## AuBiAs (space group P213), neutral Au-on-Bi antisite, 24-atom cell, from the pure elements
HSE06 hybrid DFT results
remark: doubtful: it includes the strain energy of another functional's geometry
E_form: 1.01 eV

## Pb3Sn2S4Se(100) slab (space group I4mm), 6.2-Å-thick slab
HSE06 hybrid DFT results
mean nearest-neighbour distance: 2.616 Å
film thickness (nucleus to nucleus): 4.071 Å
minimum distance between any two atoms: 2.391 Å

## lithium calcium gallium nitride (LiCaGaN2) (space group P2_1/c), (010) surface plane, 3.4-Å-thick slab
HSE06 hybrid DFT results
calculated direct gap Eg,dir: 2.559 eV

## intermetallic Au9Ag2Sn (space group P4/mmm), Ag_Au[0] (site 3 of 4), relative to the pure elements, supercell of 24 atoms
MACE-MPA-0 (machine-learned potential) results
E_form: -0.10 eV

## strontium ruthenium oxide (SrRu2O6) (space group P-31m), C_O, 16.7% C doping
GGA-PBEsol results
calculated width of the largest electronic gap close to EF: 0.368 eV
experiment: undoped SrRu2O6 (P-31m): band gap 0.4 eV (single crystal, 10 K, Ru L3 RIXS)

## barium nickel oxide (Ba3NiO4) (space group R-3c), Sn_Ni, substituted fraction x = 1/4
optB88-vdW results
remark: doubtful: it includes the strain energy of another functional's geometry
ΔE_sub: -0.43 eV

## BaZnCO3F2 (space group P6_3/m), Br_F, substituted fraction x = 1/12
r2SCAN meta-GGA results
a-axis length: 4.893 Å
lattice parameter c: 10.12 Å
mean nearest-neighbor distance dNN of the dopant site: 2.419 Å
change in cell volume per atom: 4.853 %

## CsHPtF6 (space group C2)
HSE06 hybrid DFT results
calculated width of the largest electronic gap close to EF: 4.502 eV
calculated E_LUMO − E_HOMO: 4.502 eV

## Mg10NiRh7Bi2 (space group Imm2), middle pair
r2SCAN+SOC results
remark: doubtful: it includes the strain energy of another functional's geometry
pair binding energy (negative = bound): -0.012 eV

## nickel cobalt germanide (NiCo2Ge2) (space group P-6m2), (11-20) surface plane, 3.9-Å-thick slab
HSE06 hybrid DFT results
remark: not the ground state
net magnetization: 0.80 μB per atom

## Zr2Sn (space group P63/mmc), Mo substituting for Zr (11-fold site), 1 in 24
HSE06 hybrid DFT results
ΔE_sub: 2.04 eV

## magnesium orthovanadate (space group Cmce)
r2SCAN meta-GGA results
enthalpy of formation: -2.84 eV atom⁻¹

## LiScI4 (space group C2/m), sheet, 1 layer
rVV10 results
enthalpy of formation: -1.50 eV atom⁻¹

## intermetallic ZrCuAl (space group P-6m2), Cu_Al[0], cell size N_atoms = 36
r2SCAN meta-GGA results
mean outward NN displacement Δr around the defect: 0.031 Å
largest displacement of a host atom: 0.112 Å

## intermetallic Sc2CuGa3 (space group P3m1)
r2SCAN meta-GGA results
near-Fermi-level density of states (DOS, window half-width ≈ 0.2 eV): 0.196 states/eV per atom

## thallium zinc tin selenide (Tl2ZnSnSe4) (space group I-42m), (100) surface plane, 4.0-Å-thick slab
HSE06 hybrid DFT results
calculated direct gap Eg,dir: 1.598 eV

## In4Ga3As6Sb (space group R3m)
DFT-LDA results
calculated E_LUMO − E_HOMO: 0.000 eV

## thallous chloroplatinate(111) slab (space group Fm-3m), 11.2-Å-thick slab
HSE12s results
calculated band-gap energy: 3.26 eV

## Cu4Mg2SiGeS8 (space group Amm2)
GGA-PBEsol results
enthalpy of formation: -0.69 eV atom⁻¹

## Sr4Sb2N (space group I4/mmm)
HSE06 hybrid DFT results
near-Fermi-level density of states (DOS, window half-width ≈ 0.2 eV): 0.487 states/eV per atom

## CaWO4 (space group I41/a), Sc substituting for W, 1 in 8
GGA-PBEsol results
ΔE_sub: 5.11 eV

## BaAg2Zn2 (space group I4/mmm)
r2SCAN meta-GGA results
enthalpy of formation: -0.20 eV atom⁻¹

## elpasolite Cs2NaLaCl6 (space group Fm-3m), neutral Cs vacancy, 30-atom cell
r2SCAN meta-GGA results
remark: doubtful: the moment doesn't fit the electron count, so bands are partly filled on this k-mesh
total magnetization of the cell: 0.863 Bohr magnetons
largest single-site spin moment (m_max): 0.063 Bohr magnetons

## intermetallic SrIrZn2 (space group R-3m)
r2SCAN meta-GGA results
near-Fermi-level density of states (DOS, window half-width ≈ 0.2 eV): 0.542 states/eV per atom
mean magnitude of the group velocity on the Fermi surface: 4.420 10⁵ m/s

## intermetallic LaGaAl (space group P6_3/mmc), Ge_Ga, substituted fraction x = 1/8
r2SCAN meta-GGA results
ΔE_sub: -0.45 eV

## TiCoAl (space group I4mm), (100) surface, 4.2 Å film
BEEF-vdW results
WF: 3.97 eV

## intermetallic Pd2In(010) slab (space group Pnma), 8.4-Å-thick slab
GGA-PBEsol results
WF: 4.57 eV

## cesium actinium lanthanum sulfide (Cs2AcLaS4) (space group P2/m), V_Ac[0], relative to the pure elements, supercell of 32 atoms
GGA-PBEsol results
E_form: 10.10 eV

## hafnium zirconium niobium sulfide (Hf2ZrNbS8) (space group P3m1), As_S (site 1 of 8), substituted fraction x = 1/24
r2SCAN meta-GGA results
remark: doubtful: it includes the strain energy of another functional's geometry
ΔE_sub: 2.92 eV

## MgZr2Sn (space group I4/mmm)
GGA-PBEsol results
minimum optical phonon frequency ω_min at the Γ point (imaginary modes negative): 111.4 1/cm

## intermetallic ZrTi2Pt9 (space group P4/mmm), V_Pt[0] (site 4 of 4), cell size N_atoms = 24
GGA-PBEsol results
remark: doubtful: the average over energy may be far from the value at the Fermi level itself, and can even change the other way
near-Fermi-level density of states (DOS, window half-width ≈ 0.4 eV): 0.571 states/eV per atom

## cadmium mercury telluride (CdHg5Te6) (space group P3m1), V_Te[0] (site 4 of 6), cell size N_atoms = 36
r2SCAN meta-GGA results
calculated E_LUMO − E_HOMO: 0.000 eV